Task: estimate the DFT (LDA) result for PbSiGe2 in Pmm2.
Answer: V/N 25.3 A^3/atom

Task: estimate the DFT-r2SCAN result for wulfenite (PbMoO4) in I41/a (at 3 GPa).
Answer: V/N 14.4 A^3/atom
In experiments on PbMoO4 (I41/a) at ambient pressure, the volume is 14.88 Å³/atom (diffraction).

Q: What does MACE-MPA-0 (machine-learned potential) give for BiAlS₃ in P2₁/m?
A: The V/N is 23.6 A^3/atom.

Task: estimate the DFT-r2SCAN result for TiCoGe in P-62m (-1.2% [11-20] uniaxial strain).
Answer: V/N 13.5 A^3/atom